Computed values

With LDA, we obtain for HfTi₄S₄Se₆ (P3m1) (-3.6% uniaxial deformation along [11̄00]) a N(E) within ~0.4 eV of E_F of 0.350 states/eV per atom.
With PET-OMAD-S (machine-learned potential), we obtain for BaSbAuTe₃ (P2₁/m) a G_VRH of 15.56 GPa, an aggregate Young's modulus Y (VRH) of 39.51 GPa, a VRH Poisson's ratio of 0.270, a longitudinal wave speed c_L in a polycrystal of 2.629 km s⁻¹, a polycrystalline shear wave velocity of 1.476 km s⁻¹ and a Θ_D (elastic) of 153.2 K.
Calculations on Na₂HgTe (Fm3̄m) with PBEsol yield a m_e* of 0.19 m_e.
Calculations on Zr2RuHg (P4/mmm) with LDA yield a minimum optical phonon frequency ω_min at the Γ point (imaginary modes negative) of 91.63 cm^-1.
Calculations on NbO-type WN with OFR2 yield a N(E) within ~0.2 eV of E_F of 0.281 states/eV per atom.
Calculations on L21 MnFe₂Si with HSE06 (remark: doubtful) yield an atomic volume of 12.4 Å³/atom. Experiment gives it a volume of 10.92 Å³/atom (diffraction).
Calculations on Hf2MoSiC4 (P3m1) (+1.5% uniaxial strain along [1-100]) with r²SCAN-L yield a N(E) within ~0.2 eV of E_F of 0.299 states/eV per atom, a total energy per atom referenced to zero strain of 1.696 meV/atom and a uniaxial stress (tension positive) of 2.765 GPa.
With r²SCAN+D4, we obtain for Hg₂Cu₃S₅ (R3m) an atomic volume of 19.9 Å³/atom.
Calculations on Mg₃Sc₃Pt₂ (P6̄2m) with r²SCAN yield an atomic volume of 20.4 Å³/atom.
With r²SCAN, we obtain for NbPt3 (P4/mmm) (on the lattice of MoPt3) a N(E) within ~0.2 eV of E_F of 0.697 states/eV per atom and a Fermi-surface average of v_F of 6.347 10⁵ m/s.
With PBEsol, we obtain for rock-salt RaSe (Fm3̄m) a direction-averaged optical dielectric constant of 5.338, a mean long-wavelength refractive index of 2.310 and an optical anisotropy Δn (n_e − n_o) of 0.000.
Calculations on Rb₃AgI₄ (Cmmm) (cell parameters taken from Rb₃InI₄) with r²SCAN (remark: without LO-TO splitting) yield a top zone-centre optical mode of 129 cm^-1.